Compound & Symmetry & System & Functional & Remark & Result & experiment \\
\hline
Hf3ZrS8 & #115 & - & DFT (PBEsol) & - & calculated band gap E_g 0.61 eV & - \\
HfTi3Si4 & #31 & Pmn21 site ordering, fraction of unlike pairs = 20% & DFT (PBEsol) & - & near-Fermi-level density of states (DOS, window half-width ≈ 0.4 eV) 0.388 states/eV per atom & - \\
CrNbS4 & #65 & biaxially strained by -2.25% in the (001) plane & PET-OMat-S (machine-learned potential) & - & E_strained − E_unstrained 10.37 meV per atom; avg. in-plane stress (+ = tension) -3.845 GPa & - \\
YGa4N5 & #166 & - & DFT (PBEsol) & - & density 6.997 g cm⁻³; mean nearest-neighbor separation 2.164 angstrom; cell parameter a 3.103 angstrom; lattice parameter c 37.39 angstrom; mean bond length between the Ga site and its 6 nearest neighbours 2.154 angstrom & - \\
TaIrO4 & #14 & at 15 GPa & HSE06@PBE & - & calculated minimum vertical band gap 2.050 eV & - \\
Rb3Na2Br5 & #139 & +4.5% biaxial strain parallel to (001), zero out-of-plane strain & DFT (PBE) & - & hole eff. mass (directional harmonic avg.) 2.041 m₀; E_strained − E_unstrained 13.30 meV per atom; avg. in-plane stress (+ = tension) 1.087 GPa & - \\
Pb2SbBr & #156 & biaxially strained by +0.75% in the (0001) plane & r2SCAN meta-GGA & - & mean atomic volume 38.9 A^3/atom & - \\
Ba2LaSbO6 & #12 & at 3 GPa & PET-OMat-S (machine-learned potential) & - & mean atomic volume 16.2 A^3/atom & - \\
GeSi4C5 & #82 & keeping the SnSi4C5 lattice & GFN1-xTB (tight binding) & - & hole eff. mass (directional harmonic avg.) 0.699 m₀ & - \\
hexagonal La2O3 & P-3m1 & -3% biaxial strain in the (0001) plane & revPBE & - & ε_s 29.3 & unstrained La2O3 (P-3m1): static permittivity 30 (approximate) \\
zinc telluride & - & - & GW (G0W0 from PBE) & - & calculated minimum vertical band gap 2.270 eV & band gap 2.3 eV (bulk) \\
In3GaTe2Se2 & - & 2D form & HSE06 hybrid DFT & doubtful & electron affinity (EA) 4.01 eV & - \\
antifluorite dimagnesium carbide & - & ε_[001] = -1.2%, uniaxial & DFT-LDA & doubtful & electron effective mass 0.27 m₀ & - \\
MgCdCa2O4 & #156 & - & DFT (PBE) & - & formation enthalpy -2.32 eV atom⁻¹ & - \\
silver antimonate & #167 & - & HSE03 & - & calculated minimum vertical band gap 0.739 eV & AgSbO3 (Fd-3m): band gap 2.3 eV (powder, spectroscopic ellipsometry) \\
ZrSi3C2Ge2 & #156 & - & MACE-MPA-0 (machine-learned potential) & - & elastic constant C11 191.4 GPa; elastic constant C12 79.97 GPa; elastic constant C13 71.09 GPa; elastic constant C33 231.6 GPa; elastic constant C44 -5.56 GPa & - \\
Ge2HfTiO6 & #38 & - & r2SCAN meta-GGA & doubtful & electron effective mass 1.59 m₀ & - \\
InBN2 & #156 & - & DFT (PBE) & doubtful: the cell is unstable against strain in DFT & elastic constant C11 -332.4 GPa; elastic constant C12 659.5 GPa; elastic constant C13 99.27 GPa; elastic constant C33 521.1 GPa; elastic constant C44 22.85 GPa & - \\
WMoSe3Te & #156 & ε_[1-100] = -0.75%, uniaxial & PET-OMat-S+D3(BJ) (machine-learned potential) & - & E_strained − E_unstrained 0.588 meV per atom; uniaxial tensile stress (negative in compression) -1.184 GPa & - \\
GeZnO2 & P4mm & at 6 GPa & rev-vdW-DF2 & - & mean atomic volume 12.7 A^3/atom & - \\
Ga4HfGeSi2O14 & #8 & - & HSE06 hybrid DFT & - & calculated minimum vertical band gap 4.788 eV & - \\
Ga2B4N5As & #156 & at 1 GPa & PBE+D3(BJ) & - & mean atomic volume 10.5 A^3/atom & - \\
AlZrCN & #123 & biaxially strained by +0.75% in the (001) plane & DFT (PBEsol) & - & cell parameter a 3.147 angstrom; lattice parameter c 4.504 angstrom; density 5.368 g cm⁻³; mean nearest-neighbor separation 2.226 angstrom; shortest Al–neighbor distance in the first coordination shell 2.226 angstrom; maximum first-shell Al–neighbour separation r_max 2.252 angstrom & - \\
tin telluride & #62 & - & DFT-LDA & - & bulk modulus K 31 GPa & SnTe (Fm-3m): bulk modulus 37.8 GPa (isotropic average of measured elastic constants) \\
FePtNi & #156 & biaxially strained by +3% in the (0001) plane & EAM (force field) & - & mean atomic volume 12.5 A^3/atom & - \\
Cr2PI & #31 & ε_[001] = -1%, uniaxial & DFT (PBE) & - & near-Fermi-level density of states (DOS, window half-width ≈ 0.2 eV) 0.676 states/eV per atom; highest spin moment of any atom 3.082 Bohr magnetons; E_strained − E_unstrained 0.381 meV per atom; uniaxial tensile stress (negative in compression) -0.599 GPa & - \\
CaCdBr4 & #12 & - & r2SCAN meta-GGA & - & electron effective mass 0.39 m₀ & - \\
half-Heusler ThPtSn & - & - & DFT (PBEsol) & - & Poisson's ratio from the Hill-averaged bulk and shear moduli 0.332; longitudinal acoustic velocity (polycrystalline average) 3.910 km/s; v_t (polycrystal) 1.962 km/s; Debye temperature (elastic) 222.7 K & - \\
CdAl5 & P2/m & - & LDA (VWN) & doubtful: the k-mesh, or the interpolation on it, may be too coarse & near-Fermi-level density of states (DOS, window half-width ≈ 0.2 eV) 0.395 states/eV per atom & - \\
Hf2Ti3VN6 & Cm & +0.5% uniaxial strain along [001] & DFT (PBEsol) & - & calculated band gap E_g 0.00 eV & - \\
Ge5Sn & #156 & - & SevenNet-l3i5 (machine-learned potential) & - & mean atomic volume 25.5 A^3/atom & - \\
W3Mo2 & Fmmm & - & DFT (PBEsol) & - & mean atomic volume 15.6 A^3/atom & - \\